DFT results

Calculations on orthorhombic In₂AlP₂Sb [Imm2] with DFT (PBE) yield a computed band gap of 0.17 eV.

Calculations on tetragonal ZnSnO₂ [P4mm] (under 3 GPa pressure) with rev-vdW-DF2 yield a computed band gap of 1.06 eV.

With HSE06@PBE, we obtain for SnGe3Se3Te [Pm] (+1.5% uniaxial strain along [010], other dimensions held) a computed band gap of 1.04 eV.

With DFT-LDA, we obtain for Sc3Y2N5 [C2/m] a computed band gap of 0.00 eV.

Calculations on tetragonal Na₂NiO₂ [I4/mmm] with DFT (PBE) (remark: not the ground state) yield a computed band gap of 0.18 eV.

With r2SCANh, we obtain for trigonal In₂Ga₃AlAs₆ [P3m1] a computed band gap of 0.81 eV.

Calculations on monoclinic ordered Hg₀.₅Zn₀.₅Ga₂S₄ [C2] (under 1.5 GPa pressure) with HSE06@PBE yield a computed band gap of 2.67 eV.

Calculations on trigonal ordered In₀.₂₅Ga₀.₇₅Se [P3m1] with PBE+D3(BJ) yield a computed band gap of 0.56 eV.

When SnSSe (alloy, P-3m1) is measured, the band gap is 1.59 eV (nanostructure, diffuse reflectance). Calculations on Janus SnSSe [P3m1] (-0.75% biaxial strain parallel to (0001)) with GW (G0W0@LDA) yield a computed band gap of 1.10 eV.

With PBE0, we obtain for monoclinic NbBr₄ [C2/m] (+4.5% biaxial strain in (100), no Poisson relaxation) a computed band gap of 2.47 eV.

With DFT (PBEsol), we obtain for monoclinic HfSi₂N₄ [Pm] a computed band gap of 2.37 eV.

With HSE03, we obtain for trigonal In₂AlN₃ [P3m1] a computed band gap of 1.17 eV.